First-principles data

Task: estimate the WC result for CoMnS (F4̄3m) (at p = 6 GPa).
Answer: electronic DOS in a window of about ±0.2 eV centered on the Fermi energy 0.574 states/eV per atom, average vF 2.657 10⁵ m/s, near-EF spin polarization 99.73 % and largest single-site spin moment (m_max) 3.157 μB

Task: estimate the DFT (PBEsol) result for fcc Ir (Fm-3m).
Answer: electronic DOS in a window of about ±0.2 eV centered on the Fermi energy 0.919 states/eV per atom, average vF 7.844 10⁵ m/s, modulus of rigidity (Hill average) 244.8 GPa, VRH-averaged elastic modulus E 607.2 GPa, single-crystal elastic constant C11 649.9 GPa and single-crystal elastic constant C12 259.9 GPa
Experimentally, it has a shear modulus of 200 GPa, a Young's modulus of 510 GPa, a C11 of 580 GPa (single crystal, 300 K) and a C12 of 242 GPa (single crystal, 300 K).

Task: estimate the DFT (PBE) result for AuCu3-type In₃Y.
Answer: electronic DOS in a window of about ±0.2 eV centered on the Fermi energy 0.450 states/eV per atom, modulus of rigidity (Hill average) 25.40 GPa, VRH-averaged elastic modulus E 65.90 GPa, single-crystal elastic constant C11 85.43 GPa, single-crystal elastic constant C12 38.55 GPa and single-crystal elastic constant C44 26.80 GPa

Task: estimate the DFT (PBE) result for HfZrN₂ (Pmmn).
Answer: electronic DOS in a window of about ±0.2 eV centered on the Fermi energy 0.270 states/eV per atom

Q: What does DFT (PBEsol) give for Bi₈CdNi (C222)?
A: The electronic DOS in a window of about ±0.2 eV centered on the Fermi energy is 0.549 states/eV per atom.

Q: What does DFT (PBE) give for SnNi₃ (Fm3̄m)?
A: The electronic DOS in a window of about ±0.2 eV centered on the Fermi energy is 0.724 states/eV per atom and the average vF is 4.581 10⁵ m/s.

Q: What does WC give for BiAu₂ (Fd3̄m)?
A: The electronic DOS in a window of about ±0.2 eV centered on the Fermi energy is 0.227 states/eV per atom.

Task: estimate the DFT (PBE) result for tungsten digermanide (I4/mmm) (at p = 4.5 GPa).
Answer: electronic DOS in a window of about ±0.2 eV centered on the Fermi energy 0.297 states/eV per atom and average vF 4.700 10⁵ m/s

Q: What does optB88-vdW give for Cs2MnFeS4 (Imm2) (-1% biaxial strain in the (001) plane) (remark: not the ground state; doubtful)?
A: The electronic DOS in a window of about ±0.2 eV centered on the Fermi energy is 0.300 states/eV per atom and the near-EF spin polarization is 3.38 %.

Q: What does DFT (PBEsol) give for half-Heusler SnPtMn (F4̄3m)?
A: The electronic DOS in a window of about ±0.2 eV centered on the Fermi energy is 0.651 states/eV per atom, the average vF is 5.179 10⁵ m/s, the near-EF spin polarization is -23.95 % and the largest single-site spin moment (m_max) is 3.669 μB.
When it is measured, the ordered moment is 3.52 μB (cubic half-Heusler, for Mn, 2 K, powder neutron diffraction).

Q: What does revPBE give for CoPtO₂ (R3̄m)?
A: The electronic DOS in a window of about ±0.2 eV centered on the Fermi energy is 0.167 states/eV per atom and the average vF is 6.266 10⁵ m/s.

Q: What does DFT (PBEsol) give for rocksalt niobium mononitride (remark: doubtful)?
A: The electronic DOS in a window of about ±0.2 eV centered on the Fermi energy is 0.431 states/eV per atom.

Task: estimate the DFT (PBEsol) result for WZnO₃ (R3̄c) (+0.5% [112̄0] uniaxial strain).
Answer: electronic DOS in a window of about ±0.2 eV centered on the Fermi energy 0.409 states/eV per atom, strain energy 0.182 meV/atom and stress along the uniaxial loading direction (positive for tension) 1.245 GPa

Q: What does DFT (r2SCAN) give for CuAl2 (I4/mmm)?
A: The electronic DOS in a window of about ±0.2 eV centered on the Fermi energy is 0.366 states/eV per atom, the modulus of rigidity (Hill average) is 26.90 GPa, the VRH-averaged elastic modulus E is 74.66 GPa, the single-crystal elastic constant C11 is 147.6 GPa, the single-crystal elastic constant C12 is 106.3 GPa and the single-crystal elastic constant C13 is 82.33 GPa.
When CuAl2 (I4/mcm) is measured, the shear modulus is 41.4 GPa (4.2 K, ultrasonic pulse-echo). When CuAl2 (theta phase, I4/mcm) is measured, the Young's modulus is 109.9 GPa (4.2 K, pulse-echo-overlap ultrasound).

Q: What does DFT (PBE) give for Fe₄Mn (I4/mmm) (biaxially strained by +2% in the (001) plane, cell otherwise fixed) (remark: doubtful)?
A: The electronic DOS in a window of about ±0.2 eV centered on the Fermi energy is 1.005 states/eV per atom, the near-EF spin polarization is 5.43 %, the largest single-site spin moment (m_max) is 2.443 μB, the strain energy is 10.24 meV/atom and the mean in-plane stress (negative in compression) is 6.470 GPa.

Q: What does DFT (LDA) give for Ni₄GeSi₃ (Amm2) (biaxial ε∥ = +1.5%, (001) plane)?
A: The electronic DOS in a window of about ±0.2 eV centered on the Fermi energy is 0.280 states/eV per atom, the strain energy is 4.981 meV/atom and the mean in-plane stress (negative in compression) is 4.671 GPa.

Q: What does DFT (PBE) give for Al₄AgNi₃ (Cmmm) (in the unit cell of Ni₃AgZn₄)?
A: The electronic DOS in a window of about ±0.2 eV centered on the Fermi energy is 0.350 states/eV per atom.

Q: What does DFT (LDA) give for RuCo₂Si (Fm3̄m)?
A: The electronic DOS in a window of about ±0.2 eV centered on the Fermi energy is 1.622 states/eV per atom, the average vF is 1.751 10⁵ m/s, the near-EF spin polarization is -56.43 % and the largest single-site spin moment (m_max) is 1.162 μB.

Task: estimate the WC result for Bi₂Sc₂As₃Br₃ (C2/m).
Answer: electronic DOS in a window of about ±0.2 eV centered on the Fermi energy 0.157 states/eV per atom

Task: estimate the DFT (PBE) result for CuZnSi₂ (Pmn2₁) (in the unit cell of CoCuSi₂).
Answer: electronic DOS in a window of about ±0.2 eV centered on the Fermi energy 0.332 states/eV per atom

Task: estimate the DFT (r2SCAN) result for CrB-type ZrCu.
Answer: electronic DOS in a window of about ±0.2 eV centered on the Fermi energy 0.908 states/eV per atom and average vF 2.521 10⁵ m/s

Task: estimate the DFT (PBE) result for VTa₄N₅ (P6̄m2) (biaxial ε∥ = -0.8%, (0001) plane).
Answer: electronic DOS in a window of about ±0.2 eV centered on the Fermi energy 0.059 states/eV per atom

Q: What does DFT (r2SCAN) give for Bi₂AlIn (R3̄m)?
A: The electronic DOS in a window of about ±0.2 eV centered on the Fermi energy is 0.588 states/eV per atom and the average vF is 8.257 10⁵ m/s.

Q: What does DFT (r2SCAN) give for AuZr (Pm3̄m) (in the unit cell of TiAu)?
A: The electronic DOS in a window of about ±0.2 eV centered on the Fermi energy is 1.049 states/eV per atom and the average vF is 4.656 10⁵ m/s.